Simulation summary

MgAu3In2 (P-3m1) was studied in DFT-LDA, where its N(E) within ~0.2 eV of EF equals 0.307 states/eV per atom.
Within DFT (PBEsol), hexagonal CuNiLaSi (P63mc, #186) (at the lattice parameters of SrNiCuSi) is found to have a N(E) within ~0.2 eV of EF of 0.710 states/eV per atom.
monoclinic HfO2 (P21/c) (at 2 GPa) was studied in r2SCAN meta-GGA, where its longest O bond length in the first coordination shell equals 2.236 Å and its ΔV/V equals -1.055 %.
In experiments on SrO2 (I4/mmm), the volume is 13.76 Å³/atom (diffraction). Within DFT (PBEsol), cubic SrO2 (Pa-3, #205) is found to have an average volume per atom of 16 A^3/atom.
triclinic N (P-1, #2) (2 GPa) was studied in r²SCAN+D3(BJ) (remark: doubtful), where its longest N bond length in the first coordination shell equals 1.093 Å and its ΔV/V equals -24.47 %.
Within r2SCAN meta-GGA, monoclinic WNbTa4 (C2/m, #12) ((010) biaxial strain, ε = +1.6%) (remark: without LO-TO splitting) is found to have a highest Γ-point phonon frequency of 202 1/cm.
tetragonal Pb2Ru (I4/mcm, #140) (3 GPa) was studied in OFR2, where its average volume per atom equals 21 A^3/atom.
cubic PbOsTaLi (F-43m, #216) was studied in DFT-LDA, where its computed energy band gap equals 0.6 eV.